Computed values

When Sc3In2N5 [I4/mmm, tetragonal] (-2% biaxial strain parallel to (001)) is calculated with PET-OMat-S (machine-learned potential) (remark: without LO-TO splitting), the highest phonon wavenumber at q = 0 (without LO–TO splitting) is 582 cm⁻¹.
When W4MoN5 [P-6m2, hexagonal] is calculated with PET-MAD-S 1.6 (machine-learned potential) (remark: without LO-TO splitting), the highest phonon wavenumber at q = 0 (without LO–TO splitting) is 500 cm⁻¹.
In experiments on unstrained Te (crystalline tellurium (helical chains), P3121), the highest zone-centre phonon is 144 cm⁻¹ (Raman spectroscopy). We ran PBE+D3(BJ) on trigonal Te [P3121] (-1.5% biaxial strain in the (10-10) plane) (remark: without LO-TO splitting) and found that its highest phonon wavenumber at q = 0 (without LO–TO splitting) is 130 cm⁻¹.
When a two-dimensional crystal of PbHgSe2 is calculated with PBEsol+D3 (remark: without LO-TO splitting), the highest phonon wavenumber at q = 0 (without LO–TO splitting) is 186 cm⁻¹.
When CdHgSSe [P3m1, trigonal] is calculated with Stillinger-Weber (force field) (remark: without LO-TO splitting), the highest phonon wavenumber at q = 0 (without LO–TO splitting) is 357 cm⁻¹.
When BaPbZrSnO6 [P4mm, tetragonal] is calculated with SevenNet-0 (machine-learned potential) (remark: without LO-TO splitting), the highest phonon wavenumber at q = 0 (without LO–TO splitting) is 697 cm⁻¹.
When YAl3N4 [R-3m] is calculated with MACE-MPA-0 (machine-learned potential) (remark: without LO-TO splitting), the highest phonon wavenumber at q = 0 (without LO–TO splitting) is 733 cm⁻¹.
When Na3As-type sodium antimonide ((0001) plane strained biaxially by +1.6%, remaining dimensions unchanged) is calculated with DFT-PBEsol (remark: without LO-TO splitting), the highest phonon wavenumber at q = 0 (without LO–TO splitting) is 196 cm⁻¹.
In the lab, Si0.5Ge0.5 (diamond-type random alloy, Fd-3m) shows a highest zone-centre phonon of 490 cm⁻¹ (film, 300 K, Raman scattering). When SiGe [R-3m, rhombohedral] is calculated with DFT (LDA) (remark: without LO-TO splitting), the highest phonon wavenumber at q = 0 (without LO–TO splitting) is 479 cm⁻¹.
When cristobalite-type BPO4 [I-4] is calculated with DFT-r2SCAN (remark: without LO-TO splitting), the highest phonon wavenumber at q = 0 (without LO–TO splitting) is 1128 cm⁻¹.
We ran PET-OMat-S (machine-learned potential) on CsLi2CuS2 [P-6m2] (remark: without LO-TO splitting) and found that its highest phonon wavenumber at q = 0 (without LO–TO splitting) is 299 cm⁻¹.
When CdIn2GeO6 [P-6m2, hexagonal] is calculated with MACE-MPA-0 (machine-learned potential) (remark: without LO-TO splitting), the highest phonon wavenumber at q = 0 (without LO–TO splitting) is 724 cm⁻¹.
We ran PET-OMAD-S (machine-learned potential) on In2PAs [P-4m2, tetragonal] (uniaxial [001] strain of +4.5%, laterally clamped) (remark: without LO-TO splitting) and found that its highest phonon wavenumber at q = 0 (without LO–TO splitting) is 277 cm⁻¹.
When CaSnHf2O6 [P4/mmm, tetragonal] is calculated with DFT-PBEsol (remark: without LO-TO splitting), the highest phonon wavenumber at q = 0 (without LO–TO splitting) is 817 cm⁻¹.
When a two-dimensional crystal of mercury(II) iodide is calculated with DFT-PBEsol (remark: without LO-TO splitting), the highest phonon wavenumber at q = 0 (without LO–TO splitting) is 136 cm⁻¹.
When In6SbAs2P3 [P31m, trigonal] ((0001) plane strained biaxially by +2%, remaining dimensions unchanged) is calculated with PET-MAD-S 1.6 (machine-learned potential) (remark: without LO-TO splitting), the highest phonon wavenumber at q = 0 (without LO–TO splitting) is 289 cm⁻¹.
We ran DFT-PBEsol on Ge5Si [Imm2, orthorhombic] (+0.75% biaxial strain parallel to (001)) (remark: without LO-TO splitting) and found that its highest phonon wavenumber at q = 0 (without LO–TO splitting) is 381 cm⁻¹.
We ran PET-OMAD-S (machine-learned potential) on Ga2BP2Sb [P3m1, trigonal] (remark: without LO-TO splitting) and found that its highest phonon wavenumber at q = 0 (without LO–TO splitting) is 556 cm⁻¹.
We ran DFT-PBE on Mg2HfGeO6 [R3, rhombohedral] (remark: without LO-TO splitting) and found that its highest phonon wavenumber at q = 0 (without LO–TO splitting) is 672 cm⁻¹.
We ran MACE-MPA-0 (machine-learned potential) on HgCdSeTe [R3m, rhombohedral] (in the unit cell of HgZnSeTe) (remark: without LO-TO splitting) and found that its highest phonon wavenumber at q = 0 (without LO–TO splitting) is 170 cm⁻¹.
When SiSn [F-43m, cubic] (-1% uniaxial strain parallel to [111]) is calculated with DFT-PBE (remark: without LO-TO splitting), the highest phonon wavenumber at q = 0 (without LO–TO splitting) is 339 cm⁻¹.
When α-molybdenum diboride (-2% biaxial strain parallel to (0001)) is calculated with BLYP (remark: without LO-TO splitting), the highest phonon wavenumber at q = 0 (without LO–TO splitting) is 865 cm⁻¹.
When GaAl2AsSb2 [Cm, monoclinic] is calculated with DFT-PBEsol (remark: without LO-TO splitting), the highest phonon wavenumber at q = 0 (without LO–TO splitting) is 339 cm⁻¹.
When LaIrSi3 [I4mm, tetragonal] is calculated with MACE-MPA-0 (machine-learned potential) (remark: without LO-TO splitting), the highest phonon wavenumber at q = 0 (without LO–TO splitting) is 367 cm⁻¹.
We ran PET-OMat-S (machine-learned potential) on La2ScFeO6 [Pm, monoclinic] (remark: without LO-TO splitting) and found that its highest phonon wavenumber at q = 0 (without LO–TO splitting) is 593 cm⁻¹.
Experimentally, unstrained TiO2 (anatase, I41/amd) has a highest zone-centre phonon of 639 cm⁻¹ (powder, Raman). We ran DFT-PBE on anatase titania [I4_1/amd, tetragonal] (-3% biaxial strain parallel to (100)) (remark: without LO-TO splitting) and found that its highest phonon wavenumber at q = 0 (without LO–TO splitting) is 672 cm⁻¹.
In the lab, CoSi (P213) shows a highest zone-centre phonon of 420 cm⁻¹ (single crystal, infrared reflectivity). When B20 cobalt monosilicide is calculated with SevenNet-0 (machine-learned potential) (remark: without LO-TO splitting), the highest phonon wavenumber at q = 0 (without LO–TO splitting) is 420 cm⁻¹.
We ran PBE+D3(BJ) on In3GaTe2Se2 [P3m1, trigonal] (-3% uniaxial strain parallel to [1-100]) (remark: without LO-TO splitting) and found that its highest phonon wavenumber at q = 0 (without LO–TO splitting) is 249 cm⁻¹.
We ran DFT-PBEsol on LaSc2N3 [P-3m1, trigonal] (remark: without LO-TO splitting) and found that its highest phonon wavenumber at q = 0 (without LO–TO splitting) is 577 cm⁻¹.
When Fe5Pt3Ni4 [Pm] is calculated with MACE-MPA-0 (machine-learned potential) (remark: without LO-TO splitting), the highest phonon wavenumber at q = 0 (without LO–TO splitting) is 228 cm⁻¹.
When NaKCoF4 [I4mm, tetragonal] is calculated with PET-OMat-S (machine-learned potential) (remark: without LO-TO splitting), the highest phonon wavenumber at q = 0 (without LO–TO splitting) is 434 cm⁻¹.
We ran SevenNet-0 (machine-learned potential) on Fe5CoPtMn [P4/mmm] (remark: without LO-TO splitting) and found that its highest phonon wavenumber at q = 0 (without LO–TO splitting) is 254 cm⁻¹.